Within DFT-LDA, CrSe2 (space group P63/mmc) (-1% biaxial strain in the (0001) plane) is found to have a theoretical band gap of 0.68 eV. When CrSe2 (1H (trigonal prismatic) monolayer, P63/mmc) is measured, the band gap is 0.75 eV (monolayer, film, nanostructure, scanning tunneling spectroscopy).